PBEsol gives the neutral Ir vacancy (site 1 of 2) in LiIr$_{2}$AgO$_{6}$ (lithium iridium silver oxide) [#146] (40-atom cell, from the pure elements) a formation energy of 1.87 eV.
r2SCAN predicts that a (001) slab of YScN$_{2}$ (yttrium scandium nitride) [#141] (11.6 Å film) has a conduction band minimum below the vacuum level of 2.85 eV.
HSE06+D3 gives an isolated sheet of Sn$_{3}$GeS$_{4}$Se$_{4}$ [#6] (2 layers) an ionization potential of 6.46 eV.
HSE06 predicts that a (10$\bar{1}$1) slab of Ti$_{2}$In$_{2}$N (titanium indium nitride) [#166] (5.4 Å film) has a vacuum work function of 3.51 eV.
SevenNet-0+D3(BJ) (machine-learned potential) predicts that the neutral K vacancy in KLi$_{6}$TaO$_{6}$ (potassium lithium tantalum oxide) [#166] (56-atom cell, from the pure elements) has a formation energy of 2.32 eV.
PBEsol predicts that a substitutional Sc impurity at the Nb site in pyrochlore Ca$_{2}$Nb$_{2}$O$_{7}$ (1 in 8) has a net spin magnetic moment per cell of 1.913 Bohr magnetons and a max. atomic spin moment m$_{s}$ of 0.361 Bohr magnetons.
r2SCAN predicts that Cl substituting for S (site 5 of 7) in Cd5Zn3S7Se [P3m1] (1 in 21) has a calculated HOMO-LUMO energy gap ΔE$_{HL}$ of 0.000 eV.
BEEF-vdW gives KLaS$_{2}$ (potassium lanthanum sulfide) [#166] a calculated energy band gap of 2.83 eV. Experiment gives KLaS2 (R-3m) a band gap of 3.82 eV (doped, band edge in photoluminescence excitation).